DFT results

Al$_2$PAs [P$\bar{4}$m2], neutral aluminum vacancy defect, 32-atom cell by DFT (PBEsol) (remark: doubtful: the moment doesn't fit the electron count, so bands are partly filled on this k-mesh) -> calculated max. energy gap near E$_F$ 0.815 eV, calculated E$_{LUMO}$ − E$_{HOMO}$ 0.000 eV
W$_3$SeS$_5$, sheet by DFT (PBE) (remark: doubtful) -> electron affinity (EA) 3.37 eV
ScInGa$_2$O$_6$ [R3] by SevenNet-l3i5 (machine-learned potential) -> bulk modulus K 160 GPa
β-BiI [C2/m], Sn substituting for Bi (5-fold site), 1 in 12 by HSE06 hybrid DFT -> calculated max. energy gap near E$_F$ 0.462 eV, calculated E$_{LUMO}$ − E$_{HOMO}$ 0.126 eV, total spin magnetic moment of the cell 1 Bohr magnetons, largest local spin magnetic moment μ$_{spin}$ 0.262 Bohr magnetons; vs lab value: undoped BiI (C2/m): band gap 0.09 eV (ARPES)
GaAl$_4$Sb$_5$ [Imm2], (1 0 0) surface, 8.7 Å film by MACE-MPA-0 (machine-learned potential) -> γ$_{surf}$ 0.50 J/m^2
Hf$_3$TiS$_8$ [P2/m], neutral sulfur vacancy defect (site 1 of 3), 24-atom cell by r2SCAN+D3(BJ) -> total spin magnetic moment of the cell 2.002 Bohr magnetons, largest local spin magnetic moment μ$_{spin}$ 0.697 Bohr magnetons
GeSc2Se2Te2 [R3m], Br substituting for Se (3-fold site), 1 in 8 by rVV10 -> near-Fermi-level density of states (DOS, window half-width ≈ 0.4 eV) 0.303 states/eV per atom
In$_2$Ga$_2$SSe$_3$ [P3m1], under -0.5% of biaxial strain in the (0001) plane by HSEsol -> calculated max. energy gap near E$_F$ 1.300 eV, calculated E$_{LUMO}$ − E$_{HOMO}$ 1.300 eV
MoSTe [Cm], substitutional vanadium impurity at the molybdenum site (site 1 of 3), 1 in 9 by DFT-LDA -> calculated max. energy gap near E$_F$ 0.540 eV, calculated E$_{LUMO}$ − E$_{HOMO}$ 0.000 eV
Ti$_2$CN [Pmmn], neutral titanium vacancy defect (next to 2 C and 4 N), 32-atom cell, from the pure elements by DFT (PBEsol) -> defect formation energy 5.91 eV
CdHgTe$_2$ [P$\bar{4}$m2] by r2SCAN meta-GGA -> bulk modulus K 40 GPa
YSc$_2$AlN$_4$ [Cm] by DFT (PBEsol) (remark: doubtful: the gap is so narrow that the bands may be inverted) -> average electron effective mass 0.25 mₑ
BaAg$_2$SnSe$_4$ [I222], (0 1 0) surface, 7.7 Å film by DFT (PBE) -> ionisation energy 5.63 eV
TiW$_4$ [C2/m], (1 0 0) surface, 6.4 Å film by DFT (PBE) -> calculated bandgap 0.00 eV
1T-NiTe2 [P-3m1], (10-10) surface, 10.0 Å film by DFT (PBEsol) -> mean nearest-neighbor separation 2.501 Å, z$_{max}$ − z$_{min}$ of the slab's atomic positions 8.626 Å, shortest interatomic distance 2.497 Å
PdNi [R$\bar{3}$m], (10$\bar{1}$0) surface, 3.9 Å film by PET-OMat-S (machine-learned potential) -> γ$_{surf}$ 1.69 J/m^2